First-principles data

crystal  space group  system  theory  remark  result  experiment
lead diselenide  I4/mcm, tetragonal  +1.5% uniaxial strain along [100]  LDA  without LO-TO splitting  highest optical phonon frequency at Γ 260 1/cm  -
CaLiP  P63/mmc, hexagonal  -  PBEsol  -  Debye temperature (elastic) 541.7 K  -
Li2O4Rb2Th  C2/m, monoclinic  -  r2SCAN  -  static k value 10.7  -
O4SnTi  I-4m2, tetragonal  +4.5% biaxial strain in the (001) plane  HSE06  -  calculated energy band gap 3.67 eV  -
La2SbSe  R-3m, rhombohedral  -  HSE06  -  N(E) within ~0.2 eV of EF 0.355 states/eV per atom; average electron speed at the Fermi level 6.995 10⁵ m/s  -
La2Mn2O3Te2  I4/mmm, tetragonal  -0.8% biaxial strain in the (100) plane  LDA+U  -  net spin moment 0.00 Bohr magnetons per atom  -
Y6InSnC2  Fm-3m  -  WC  -  ΔEf -0.70 eV per atom  -
CdS3TeZn3  P3m1, trigonal  -1.5% uniaxial strain along [1-100]  HSE06  -  unit-cell edge length a 4.005 angstrom; c-axis lattice parameter 13.32 angstrom; ρ_calc 4.728 g/cc; mean nearest-neighbour distance 2.409 angstrom; smallest first-neighbour distance of sulfur 2.329 angstrom; longest S–X distance (X = first-shell neighbor) 2.545 angstrom  -
ZrPt2S2Te4  P3m1  -  r2SCAN+rVV10  -  N(E) within ~0.2 eV of EF 0.384 states/eV per atom  -
PbSSeSn  R3m, rhombohedral  -  r2SCAN  -  min. optical phonon freq. at Γ (imag. as negative) -43.01 1/cm  -
KLiO2Zn  P3m1, trigonal  -  r2SCAN  -  ΔEf -1.70 eV per atom  -
Cs2O8S2Sn  R-3m, rhombohedral  -  r2SCAN  without LO-TO splitting  highest optical phonon frequency at Γ 1167 1/cm  -
LiBrF2  R-3m  -  PET-MAD-S 1.6 (machine-learned potential)  -  average volume per atom 14.9 Å3/atom  -
BiCa2O6Sc  R-3, rhombohedral  -  optB88-vdW  -  average volume per atom 13.5 Å3/atom  -
BaGa2Mg4Si  P4/mmm, tetragonal  -  r2SCAN+SOC  -  ΔEf -0.31 eV per atom  -
Ga7Zr  Fm-3m, cubic  -  HSE06  -  calculated energy band gap 0.00 eV  -
HfZr2Nb6Mo3  Cmmm  -  HSE06  -  calculated energy band gap 0.00 eV  -
F6LuRh  R-3, rhombohedral  -  HSE06  doubtful: it relaxed to a cell whose proportions differ from the given one's by over 8%  ΔEf -3.02 eV per atom  -
C6HfNb3Ta2  P4/mmm, tetragonal  -  PBEsol  -  average volume per atom 11.2 Å3/atom  -
As4BeMgSn2  I-42m, tetragonal  -  PBEsol  -  bulk elastic modulus 59 GPa  -
GeS2Zn  R3m, rhombohedral  -  PBEsol on HSE06 bands + SOC  -  isotropically averaged electron mobility μe at 300 K 39.92 cm²/(V s); basal-plane component of the electron mobility tensor at 300 K 34.55 cm²/(V s); electron mobility parallel to c at 300 K 50.64 cm²/(V s)  -
F2HTl  R-3m, rhombohedral  +1% uniaxial strain along [0001]  PBEsol  doubtful: two programs disagree under PBEsol  static k value 15.1  -
BrNaO6Ra2  Fm-3m, cubic  -0.5% biaxial strain in the (001) plane  LAK  -  calculated direct gap Eg,dir 1.333 eV  -
TiPdGe  P-62m  -  r2SCAN+rVV10  -  average volume per atom 15.4 Å3/atom  volume = 15.52 Å³/atom (293 K, diffraction)
CoNiRh8  P2/m, monoclinic  -  LDA  doubtful: it includes the strain energy of another functional's geometry  mixing energy relative to Rh4Co and Rh4Ni in the R-3m structure 0.760 meV per atom  -
monoclinic digallium triselenide  -  -0.8% biaxial strain in the (001) plane  HSE06  -  calculated energy band gap 2.12 eV  unstrained Ga2Se3 (β, Cc): band gap = 1.96 eV (300 K, indirect, electroabsorption)
La3Y3Zn3AlGa2  Imm2  -  HISS+SOC  -  N(E) within ~0.4 eV of EF 0.535 states/eV per atom  -
Sr2SCl2  R-3m  -  HSE06+D3  -  ρ_calc 3.053 g/cc; mean nearest-neighbour distance 2.910 angstrom; unit-cell edge length a 4.332 angstrom; c-axis lattice parameter 27.94 angstrom; average distance from the Cl site to its 3 nearest neighbors 2.878 angstrom  -
InGaNAs  R3m  -1% biaxial strain in the (0001) plane  r2SCAN  without LO-TO splitting  highest optical phonon frequency at Γ 574 1/cm  -
barium hexafluorostannate  R-3m, rhombohedral  -1% uniaxial strain along [11-20]  HSE06  -  calculated direct gap Eg,dir 7.609 eV; E(ε) − E(0) 0.262 meV per atom; uniaxial normal stress (compression negative) -0.544 GPa  -
AlNaTe2  C2, monoclinic  -  PET-OMat-S (machine-learned potential)  -  min. optical phonon freq. at Γ (imag. as negative) 41.30 1/cm  -
Al2Ni  Fm-3m, cubic  -  r2SCAN  -  ρ_calc 4.175 g/cc; mean nearest-neighbour distance 2.441 angstrom; unit-cell edge length a 5.638 angstrom; average distance from the Ni site to its 8 nearest neighbors 2.441 angstrom  -